Calculated properties

HSE06@PBE gives the In3AlP4(010) surface (Cm, #8) (6.2 Å thick film) a theoretical lowest direct band-gap energy E_dir of 1.472 eV. When In3AlP4 (alloy, P63mc) is measured, the band gap is 2.05 eV (nanostructure, 300 K, cathodoluminescence). PBEsol predicts that the (110) surface of ThCl4 (I41/amd) (11.9 Å film) has a theoretical lowest direct band-gap energy E_dir of 3.726 eV. PBE+D3(BJ) gives GaTeCl (Pnnm, #58) a theoretical lowest direct band-gap energy E_dir of 2.130 eV. HSE06 predicts that the (11-20) surface of GaAlNP (P3m1) (7.0 Å film) has a theoretical lowest direct band-gap energy E_dir of 2.027 eV. HSE06@PBE predicts that a sheet of Si4H (with Cl for the outermost H) has a theoretical lowest direct band-gap energy E_dir of 2.261 eV. r²SCAN+rVV10 gives WSTe (Cm) a theoretical lowest direct band-gap energy E_dir of 1.505 eV. TPSS gives Sb4Se3Te3 (C2/m) a theoretical lowest direct band-gap energy E_dir of 0.258 eV. HSE06 predicts that the hexagonal diamond silicon(11-20) surface (H-terminated 7.6 Å slab) has a theoretical lowest direct band-gap energy E_dir of 2.666 eV. In the lab, bulk Si (Fd-3m) shows a smallest direct gap of 3.4 eV (298 K, at Γ). r²SCAN gives delafossite CuRhO2 a theoretical lowest direct band-gap energy E_dir of 1.438 eV. LAK gives Sn2Pt2S7Se (Cm) a theoretical lowest direct band-gap energy E_dir of 1.789 eV. r²SCAN gives the (110) surface of rock-salt RbBr (Fm-3m) (9.7 Å film) a theoretical lowest direct band-gap energy E_dir of 4.556 eV. In the lab, bulk RbBr (Fm-3m) shows a band gap of 7.5 eV (at an uncertain temperature). PBE0@PBE gives the (100) surface of Ga2AlNP2 (Imm2) (3.6 Å film) a theoretical lowest direct band-gap energy E_dir of 2.676 eV. LDA gives Bi2Sb2STe5 (Pm) a theoretical lowest direct band-gap energy E_dir of 0.306 eV. HSE06@PBE predicts that InGaN2 (Pmn21, #31) has a theoretical lowest direct band-gap energy E_dir of 1.297 eV. As measured, In0.5Ga0.5N (alloy, wurtzite, P63mc) has a band gap of 1.75 eV (film, 295 K, optical absorption). optB88-vdW gives the (11-20) facet of NaBiS2 (sodium bismuth sulfide) (R-3m, #166) (4.1 Å thick film) a theoretical lowest direct band-gap energy E_dir of 2.380 eV. Measurements on NaBiS2 (alloy, Fm-3m) find a band gap of 1.4 eV (nanostructure, optical absorption). r²SCAN gives elpasolite cesium sodium indium chloride a theoretical lowest direct band-gap energy E_dir of 3.752 eV. Experiment gives Cs2NaInCl6 (Fm-3m) an optical gap of 4.9 eV (powder, UV-vis absorption).